Simulation summary

## BaPdGe (P213)
DFT-PBE results
calculated VBM–CBM gap: 0.00 eV

## monoclinic LaBiAl₂O₆ (Pc)
DFT-HSE06 results
calculated VBM–CBM gap: 4.95 eV

## Li2NiFeO4 (P2/m)
DFT-r2SCAN results
calculated VBM–CBM gap: 0.00 eV

## orthorhombic LaRhZn (Pnma)
DFT-r2SCAN results
calculated VBM–CBM gap: 0.00 eV

## tetragonal Pb₂WO₅ (P4mm)
DFT-HSE06 results
calculated VBM–CBM gap: 3.92 eV
lab value: Pb2WO5 (C2/m): optical gap = 3.9 eV (at an unstated temperature, by ultraviolet and visible reflectance, on a powder)

## tetragonal VNi₅Be₂ (P4/mmm)
DFT-r2SCAN results
calculated VBM–CBM gap: 0.00 eV

## hexagonal Tl₃Ta₃O₆(BO₃)₂ (P6̄2m)
DD-r2SCANH with spin-orbit coupling results
calculated VBM–CBM gap: 4.01 eV

## trigonal Li₂LuScTe₄ (P3̄m1)
DFT-HSE06 results
calculated VBM–CBM gap: 1.37 eV

## monoclinic Cs₂As₄O₇ (C2)
DFT-HSE06 results
calculated VBM–CBM gap: 4.54 eV

## tetragonal BaNiC₂ (I4̄m2)
DFT-r2SCAN results
calculated VBM–CBM gap: 0.41 eV

## Ca2BeWN4 (C2)
DFT-HSE06 results
calculated VBM–CBM gap: 3.84 eV

## monoclinic Li₄CrN₃ (C2/m)
DFT-HSE06 results
calculated VBM–CBM gap: 2.00 eV

## triclinic Cs₂KOF (P1̄)
DFT-HSE06 results
calculated VBM–CBM gap: 2.58 eV

## orthorhombic U₂O₅ (Pbam)
r2SCAN+rVV10 results
calculated VBM–CBM gap: 1.06 eV

## Hf(SeO3)2 (P-3)
r2SCAN+rVV10 results
calculated VBM–CBM gap: 4.17 eV

## cubic MnPaF₆ (Fm3̄m)
r2SCAN+U results
calculated VBM–CBM gap: 1.75 eV

## orthorhombic SnGeS₂ (Pmn2₁)
DFT-HSE06 results
calculated VBM–CBM gap: 1.30 eV

## monoclinic ScHfZrCl₇ (C2)
DFT-HSE06 results
calculated VBM–CBM gap: 0.51 eV

## orthorhombic Tc₂MnB₃ (Pnma)
DFT-r2SCAN results
calculated VBM–CBM gap: 0.00 eV

## tetragonal MgC₂ (P4₂/mnm)
DFT-r2SCAN results
calculated VBM–CBM gap: 2.89 eV

## monoclinic Cs₂SbBrCl₄ (Cm)
DD-RSH-CAM with spin-orbit coupling results
calculated VBM–CBM gap: 5.30 eV

## monoclinic NaH₂BS₃O₁₂ (C2)
r2SCAN+rVV10 results
calculated VBM–CBM gap: 6.97 eV

## monoclinic Co₂PdNb₄Se₁₂ (C2/m)
DFT-HSE06 results
calculated VBM–CBM gap: 0.00 eV

## orthorhombic Hf₂Br₃Cl₃ (Amm2)
DFT-HSE06 results
calculated VBM–CBM gap: 0.68 eV

## tetragonal PbAu₂O₄ (I4₁/a)
DFT-HSE06 results
calculated VBM–CBM gap: 1.65 eV

## KCuS (Pnma)
r2SCAN+rVV10 results
calculated VBM–CBM gap: 1.88 eV

## hexagonal CsCdSb (P6₃/mmc)
HSE06 with spin-orbit coupling results
calculated VBM–CBM gap: 0.60 eV

## tetragonal CdZnTe₂ (P4̄m2)
DFT-HSE06 results
calculated VBM–CBM gap: 1.75 eV

## orthorhombic KCl₃ (Pccm)
DFT-HSE06 results
calculated VBM–CBM gap: 3.13 eV

## tetragonal Li₂GeBr₄ (P4/mmm)
DFT-HSE06 results
calculated VBM–CBM gap: 0.55 eV

## monoclinic Li₃AlSe₃ (Cm)
DFT-HSE06 results
calculated VBM–CBM gap: 3.23 eV

## orthorhombic Fe₂BrF₅ (Imm2)
r2SCAN+rVV10 results
calculated VBM–CBM gap: 1.55 eV